Computed values

MACE-MPA-0 (machine-learned potential) gives PdPt3Ir2Si3 [No. 38] (remark: without LO-TO splitting) an ω_max(Γ) of 420 cm-1.
r2SCAN+rVV10 predicts that TaTi2HfO8 [No. 44] has a net magnetic moment μ of 0.08 Bohr magnetons per atom.
rSCAN predicts that PbCa3F8 [No. 221] (remark: doubtful: it includes the strain energy of another functional's geometry) has a formation energy of -3.80 eV/atom.
PBE+D3(BJ) gives SnZrO4 [No. 164] (under biaxial strain of +1.5% in the (0001) plane, other dimensions fixed) a computed min. direct gap of 2.040 eV.
LDA predicts that TiZrSr2O6 [No. 123] has an average volume per atom of 12.7 Å³/atom.
MACE-MPA-0 (machine-learned potential) predicts that MgZnO2 [P3m1] (+1% biaxial strain in the (0001) plane) (remark: without LO-TO splitting) has an ω_max(Γ) of 497 cm-1.
PET-OMat-S (machine-learned potential) gives delafossite InCuO2 ((10-10) in-plane biaxial strain of -0.5%) an average volume per atom of 14.2 Å³/atom. In experiments on unstrained InCuO2 (R-3m), the volume is 13.60 Å³/atom (diffraction).
PBE gives Fe2OF3 [No. 31] (remark: not the ground state) a computed band-gap energy of 0.00 eV.
PBE predicts that YCrO3 [R-3c] has an a of 5.470 Å, a unit-cell edge length c of 12.83 Å, a mass density of 5.662 g cm⁻³, an average distance from each atom to its closest neighbor of 2.024 Å, a shortest center-to-vertex distance in the Y coordination polyhedron of 2.222 Å and a maximum distance from Y to its first-shell neighbors of 2.222 Å. Measurements on YCrO3 (perovskite, Pnma) find a density of 5.746 g/cm³ (from unit-cell volume).
WC predicts that AlInCo4Mn2 [No. 166] (remark: doubtful: it includes the strain energy of another functional's geometry) has a formation energy of -0.12 eV/atom.
SevenNet-l3i5+D3(BJ) (machine-learned potential) predicts that InTlZnO4 [No. 160] has a formation energy of -1.22 eV/atom.
PBEsol predicts that Ru2LaNaO6 [No. 38] ((001) in-plane biaxial strain of +1%) has a DOS within ~0.2 eV of E_F of 0.614 states/eV per atom, a spin polarization ratio near the Fermi energy of -6.64 % and a highest spin magnetic moment among all atomic sites of 0.330 μ_B.
PET-OMat-S (machine-learned potential) predicts that Sr2MgWO6 [I4/m] has an average volume per atom of 12.9 Å³/atom.
HSE03 predicts that a freestanding sheet of GaInS2 (lattice parameters set to InGaSe2 values) has a computed band-gap energy of 1.65 eV.
PET-OMat-S (machine-learned potential) predicts that NbAs [I41md] (-1% biaxial strain in the (110) plane) has an average volume per atom of 17.6 Å³/atom. Experiment gives unstrained NbAs (I41md) a volume of 17.39 Å³/atom (diffraction).
optB88-vdW gives ZrCl4 [No. 13] an average volume per atom of 26.9 Å³/atom. Experimentally, it has a volume of 27.82 Å³/atom (diffraction).
PBE gives VHfTaC3 [P-3m1] (P-3m1 order with 17% unlike pairs) a computed band-gap energy of 0.00 eV.
MACE-MPA-0+D3(BJ) (machine-learned potential) predicts that TiPtS4 [P3m1] (remark: without LO-TO splitting) has an ω_max(Γ) of 369 cm-1.
LDA predicts that TiMgO3 [No. 99] (remark: doubtful) has a hole effective mass (harmonic mean over directions) of 1.531 m_e.
GW (G₀W₀@PBE) gives CuLaOSe [No. 129] ((001) in-plane biaxial strain of -1.6%) a computed band-gap energy of 2.55 eV. In the lab, unstrained CuLaOSe (ZrCuSiAs type, P4/nmm) shows a band gap of 2.8 eV.
PBE+D3(BJ) predicts that ReSnS2Se2 [No. 156] has a mass density of 7.002 g cm⁻³, an average distance from each atom to its closest neighbor of 2.543 Å, an a of 3.485 Å, a unit-cell edge length c of 11.88 Å and a mean bond length between the Sn site and its 6 nearest neighbours of 2.638 Å.
PET-OMAD-S (machine-learned potential) gives GaAuNCl [No. 160] a formation energy of 0.09 eV/atom.
Tersoff (force field) predicts that Ge7Si [P3m1] (+2% biaxial strain in the (0001) plane) (remark: without LO-TO splitting) has an ω_max(Γ) of 415 cm-1.
PBE+D3(BJ) predicts that In2SeS [P-6m2] (+0.8% biaxial strain in the (0001) plane) has a hole effective mass (harmonic mean over directions) of 0.144 m_e, a strain energy E_s of 0.630 meV per atom and an average in-plane stress (tensile positive) of 0.644 GPa.